[DFT-r2SCAN] ZrPdZn11 [P-1]: cell length a = 5.067 angstrom, cell parameter along the b axis = 6.635 angstrom, lattice parameter c = 6.641 angstrom
[DFT-HSE06] AmI2 [P21/c]: max. atomic spin moment ms = 6.918 μ_B
[PET-OMAD-S (machine-learned potential)] Hf3ZrS7Te [Pm], neutral S_i, 24-atom cell, from the pure elements (remark: doubtful: it includes the strain energy of another functional's geometry): energy of formation = 0.58 eV
[SevenNet-0 (machine-learned potential)] BaEr2NiO5 [Immm]: V/N = 13.7 Å^3/atom [experimental value: volume 13.44 Å³/atom (diffraction)]
[DFT-r2SCAN] MgPb3Sn2S6 [P3m1], Se_S (site 6 of 6), 1 in 18 (remark: doubtful: the cells may differ in a second way, such as a distortion that only some of them made, so their differences needn't come from the stated change): cell length a = 4.136 angstrom, lattice parameter c = 20.96 angstrom, avg. dopant–NN distance (6 neighbors) = 3.011 angstrom, ΔV_atom/V_atom = 5.694 %
[DFT-r2SCAN] Hf3ZrCN2(11-20) surface [R3m], 6.4 Å film: surface energy = 2.62 J m⁻²
[DFT-PBEsol] PtAu3(11-20) surface [R-3m], 7.1 Å film: surface energy = 1.51 J m⁻²
[DFT-PBEsol] CdGa4Bi4S [R3m]: formation energy per atom = -0.06 eV atom⁻¹
[HSE06+D3(BJ)] MoReS2Te2 [Cm]: calculated bandgap = 0.00 eV
[DFT-HSE06] Y8IrZn2(1 1 0) surface [C2/m], 9.6 Å film: E_vac − EF = 3.08 eV
[DFT (LDA)] GaAl3PAs3 [P3m1], neutral V_As (next to 3 Al and 1 Ga), 32-atom cell (remark: doubtful: the moment doesn't fit the electron count, so bands are partly filled on this k-mesh): M_tot per cell = 0.660 μ_B, max. atomic spin moment ms = 0.114 μ_B
[DFT-r2SCAN] TiV3C2AsP [Cm]: average distance between P and its 6 nearest neighbours = 2.472 angstrom, average distance between As and its 6 nearest neighbours = 2.512 angstrom
[DFT-r2SCAN] SrV3O7 [Pmmn], Nb_V (9-fold site), 1 in 12 (remark: doubtful: the cell's symmetry or starting geometry may have kept it from a lower structure): substitution energy E_sub = 0.25 eV
[DFT (LDA)] Cs4RuO4(0 1 0) surface [C2/m], 9.9 Å film: valence band maximum below the vacuum level = 2.43 eV
[DFT-PBEsol] NdPt2 [Fd-3m]: cell length a = 7.658 angstrom [experimental value: a = 7.694 Å (C15 Cu2Mg type)]
[DD-r2SCANH] Sn2TiO4 [P42/mbc], Mn_Ti, 1 in 4: calculated largest spacing between adjacent energy levels near the Fermi level = 1.301 eV, calculated occupied-unoccupied gap = 1.301 eV, M_tot per cell = 3 μ_B, max. atomic spin moment ms = 2.945 μ_B [experimental value: undoped Sn2TiO4 (P42/mbc): band gap 1.5 eV (powder, surface photovoltage spectroscopy)]
[vdW-DF3-opt1] Cd4S3Te(0 1 0) surface [Cm], 8.5 Å film: electron affinity (EA) = 4.39 eV
[DFT-HSE06] CoNi2(0 0 1) surface [Immm], 7.3 Å film (remark: doubtful: the cells may be in different spin or electronic states, so their differences needn't come from the stated change): E_vac − EF = 4.09 eV
[DFT-r2SCAN] Rb4AuBr3 [Cmmm]: calculated largest spacing between adjacent energy levels near the Fermi level = 3.720 eV, calculated occupied-unoccupied gap = 3.720 eV
[DFT-r2SCAN] Ru3AuAl4 [Pmmm], Si_Al (next to 6 Al and 8 Ru), 1 in 16: substitution energy E_sub = 0.27 eV
[DFT-r2SCAN] GeSi15 [Amm2], neutral Si_i, 32-atom cell: maximum host-atom displacement Δr_max = 0.139 angstrom
[DFT (LDA)] Y4In2O9 [Cm] (remark: doubtful: it includes the strain energy of another functional's geometry): formation energy per atom = -3.28 eV atom⁻¹
[DFT-r2SCAN] ScInGaN3 [P-3m1], Ti_Sc, 1 in 8: substitution energy E_sub = 1.53 eV
[DFT-r2SCAN] Pb3Si3C4Ge2 [Cm]: formation energy per atom = 0.68 eV atom⁻¹
[WC] NaPdO6I(11-20) surface [P312], 5.1 Å film: electron affinity (EA) = 6.65 eV
[PET-OMat-S (machine-learned potential)] Pd9CuSn2 [P4/mmm], Ag substituting for Pd (site 1 of 4), 1 in 18: substitution energy E_sub = -0.04 eV
[DFT (LDA)] Zr3Te2 [I4/mmm], Se_Te, 1 in 10: electronic DOS in a window of about ±0.4 eV centered on the Fermi energy = 0.741 states/eV per atom
[vdW-DF-cx] Y4Se3S [Pm-3m], neutral S vacancy, 32-atom cell: electronic DOS in a window of about ±0.4 eV centered on the Fermi energy = 0.498 states/eV per atom
[DFT-HSE06] Sc3NO3 [P21/m]: V/N = 11.4 Å^3/atom
[GAM] post-perovskite CaIrO3(1 1 0) surface, 6.0 Å film (remark: doubtful): max. atomic spin moment ms = 0.203 μ_B
[MACE-MPA-0 (machine-learned potential)] Ta5Rh4Pt [P4/mmm]: C44 = 92.02 GPa, Poisson's ratio from the Hill-averaged bulk and shear moduli = 0.352, longitudinal wave velocity of the polycrystalline aggregate = 4.688 km s⁻¹, speed of sound (shear waves, polycrystal) = 2.239 km s⁻¹, ΘD (elastic) = 297.2 K
[GAM] TiWNi2Si2 [P21/m], (010) surface, 7.2 Å film: electronic DOS in a window of about ±0.2 eV centered on the Fermi energy = 0.881 states/eV per atom